DFT results

According to DFT-LDA, an ultrathin sheet of SnPtS4 in C2/m, no. 12 (1 layer) has a theoretical band gap of 1.09 eV.
At the HSE06@PBE level, an ultrathin sheet of α-SnSe (4 layers) shows a theoretical band gap of 1.13 eV. In the lab, SnSe (alpha phase, Pnma) shows a band gap of 1.4 eV (few layers, film, 6 layers, 4.2 K, scanning tunneling spectroscopy).
According to GGA-PBE, a (1 0 0) slab of HfTiO4 in P-421m, no. 113 (4.7 Å film) has a theoretical band gap of 3.76 eV. Measurements on HfTiO4 (orthorhombic, Pbcn) find an optical gap of 3.42 eV (nanostructure, nanocrystalline sputtered film, allowed indirect transition, optical transmission).
According to GGA-PBE, antifluorite Na2Te has a theoretical band gap of 2.04 eV.
At the PBE+D3 level, an ultrathin sheet of BiSbSTe2 in R3m, no. 160 (1 layer) shows a theoretical band gap of 0.90 eV.
According to HSE06@PBE, a (1 1 0) slab of zinc-blende BAs (20.4 Å film) has a theoretical band gap of 1.07 eV. Experimentally, BAs (cubic, F-43m) has a band gap of 2.1 eV (single crystal, (110) face, approximate, interior of cleaved surface, p-type, possible tip-induced band bending, scanning tunnelling spectroscopy).
At the HSE06@PBE level, GeSiO4 in P-421m, no. 113 shows a theoretical band gap of 4.96 eV.
At the GGA-PBEsol level, a (1 0 0) slab of Bi2Se3 in Pnma, no. 62 (11.7 Å film) shows a theoretical band gap of 0.94 eV. In the lab, bulk Bi2Se3 (trigonal layered, R-3m) shows a band gap of 0.2 eV (optical measurement).
At the GGA-PBE level, a (11-20) slab of MgCdZnO3 in P3m1, no. 156 (5.0 Å film) shows a theoretical band gap of 1.48 eV.
According to GGA-PBEsol, a (11-20) slab of CoFe in R-3m, no. 166 (8.7 Å film) has a theoretical band gap of 0.00 eV. In experiments on bulk CoFe (phase not stated), the band gap is 0 eV (metallic, no gap).
According to PBE+D3(BJ), a (11-20) slab of Si2CGe in P3m1, no. 156 (8.7 Å film) (remark: doubtful: so small a gap may close between the k-points) has a theoretical band gap of 0.02 eV.
According to HSE06+D3(BJ), CuTlSn2P4 in C2, no. 5 has a theoretical band gap of 0.67 eV.
At the GGA-PBEsol level, the (100) surface of YSc2InN4 in I4/mmm (7.0 Å film) shows a theoretical band gap of 0.97 eV.
At the PBEsol0 level, the (100) surface of Ca4P2O in I4/mmm (11.3 Å film) shows a theoretical band gap of 1.33 eV.
At the HSE06@PBE level, the (001) surface of InSe in Pnnm (6.2 Å film) (remark: doubtful) shows a theoretical band gap of 1.26 eV. In experiments on bulk InSe (phase not stated), the band gap is 1.3 eV (298 K, direct, bulk).
According to DFT-LDA, B1 MgSe has a theoretical band gap of 1.61 eV. In the lab, MgSe (zinc blende, F-43m) shows a band gap of 4.05 eV (300 K).
According to GGA-PBE, AlGa5N6 in P31m, no. 157 has a theoretical band gap of 2.09 eV.
At the HSE06@PBE level, an ultrathin sheet of δ-GaSe in P63mc, no. 186 (3 layers) shows a theoretical band gap of 2.14 eV. When GaSe (P63mc) is measured, the band gap is 2.3 eV (film, 3 layers, 77 K, scanning tunnelling spectroscopy).
At the rSCAN level, the (10-10) surface of AgCl in P63mc (3.6 Å film) shows a theoretical band gap of 2.22 eV. In the lab, bulk AgCl (Fm-3m) shows a band gap of 3.25 eV.
According to r2SCAN+rVV10, Sb4Se3STe2 in Pm, no. 6 has a theoretical band gap of 0.50 eV.
According to r²SCAN, Pb3SSe2 in Immm, no. 71 has a theoretical band gap of 0.66 eV.
According to GGA-PBEsol, Sn3SiO8 in C2, no. 5 has a theoretical band gap of 1.24 eV.
At the GGA-PBE level, Al4P3Sb in Cm shows a theoretical band gap of 0.75 eV.
At the r²SCAN level, a (1 1 0) slab of B2 NiAl in Pm-3m, no. 221 (16.2 Å film) shows a theoretical band gap of 0.00 eV. In the lab, bulk NiAl (CsCl structure, Pm-3m) shows a band gap of 0 eV (metallic, no gap).
At the r²SCAN level, CrAlO2Cl2 in Pmm2, no. 25 shows a theoretical band gap of 1.90 eV.
According to DFT-LDA, a (0001) slab of ilmenite-type ZnSnO3 in R-3, no. 148 (14.3 Å film) has a theoretical band gap of 1.63 eV. In experiments on bulk ZnSnO3 (R-3), the optical gap is 3.7 eV (at an unstated temperature, by optical absorption).
At the HSE06@PBE level, LiAgCO3 in P21, no. 4 shows a theoretical band gap of 3.42 eV.
According to r²SCAN, the (100) surface of Ga3PSb2 in Imm2 (4.2 Å film) has a theoretical band gap of 1.49 eV.
At the GGA-PBE level, the (100) surface of CrB-type YGe in Cmcm (8.6 Å film) shows a theoretical band gap of 0.00 eV. In the lab, bulk YGe (Cmcm) shows a band gap of 0 eV (metallic, no gap).
At the non-SCC DFTB+LJ (tight binding) level, a (11-20) slab of wurtzite BN (3.8 Å film) shows a theoretical band gap of 3.69 eV. In the lab, bulk BN (hexagonal, P63/mmc) shows a band gap of 6.4 eV (approximate).
According to rev-vdW-DF2, GeSb2Se4 in R3m has a theoretical band gap of 0.24 eV.
At the rSCAN level, a (11-20) slab of CuPt-ordered InGaP2 in R3m, no. 160 (8.0 Å film) shows a theoretical band gap of 1.58 eV. Experimentally, bulk InGaP2 (R3m) has a band gap of 1.8 eV (spontaneously ordered sample, approximate value).